Within GGA-PBEsol, NaSi (Pm-3m) is found to have a formation energy from the elements of 0.46 eV per atom.

Within GGA-PBEsol, NiPtSi (F-43m) (remark: doubtful: it includes the strain energy of another functional's geometry) is found to have a formation energy from the elements of -0.62 eV per atom.

CaO6PbSn2 (P4/mmm) was studied in GGA-PBE (remark: doubtful: it includes the strain energy of another functional's geometry), where its formation energy from the elements equals -1.55 eV per atom.

orthorhombic CrLaO3 was studied in PBE+U, where its formation energy from the elements equals -3.20 eV per atom. In the lab, it shows a formation enthalpy of -1536 kJ/mol (298.15 K, from solid-state cell emf measured at 875-1175 K).

Ag3I4Li (C2/m) was studied in MACE-MPA-0 (machine-learned potential), where its formation energy from the elements equals -0.56 eV per atom.

Within GGA-PBE, ordered InAs0.25P0.75 (Cm) (Cm order with 46% unlike pairs) is found to have a formation energy from the elements of -0.23 eV per atom.

Within GGA-PBEsol, BaGeO3 (P6_3mc) is found to have a formation energy from the elements of -2.26 eV per atom.

Within MACE-MPA-0+D3(BJ) (machine-learned potential), ordered Cd0.8Hg0.2Se (P3m1) (P3m1 order with 10% unlike pairs) is found to have a formation energy from the elements of -0.50 eV per atom.